We ran rVV10 on C10H4Br2N4S4 [P21/c] (at 2 GPa) and found that its volume is 14 Å³ per atom. In experiments on C10H4Br2N4S4 (P21/c) at ambient pressure, the volume is 15.41 Å³/atom (296 K, diffraction).
When C4H10N2O4 [P212121] is calculated with SCAN+rVV10, the volume is 8 Å³ per atom. Measurements on it find a volume of 8.11 Å³/atom (diffraction).
We ran PBEsol on Mn6FeInO2 [Fm-3m] ((001) biaxial strain, ε = -2.4%) and found that its volume is 12 Å³ per atom.
We ran BEEF-vdW on Ga2GeN [P63/mmc] (6 GPa) and found that its volume is 14 Å³ per atom.
We ran EAM (force field) on ZrCuAl [Imma] (uniaxial strain ∥ [010]: -1.5%) and found that its volume is 16 Å³ per atom.
When ScInPbBr6 [P312] is calculated with WC, the volume is 34 Å³ per atom.
We ran PBEsol on InAl5As3P3 [P3m1] (3 GPa) and found that its volume is 22 Å³ per atom.
When K2NaLaF6 [I4/m] is calculated with PET-MAD-S 1.6 (machine-learned potential), the volume is 18 Å³ per atom.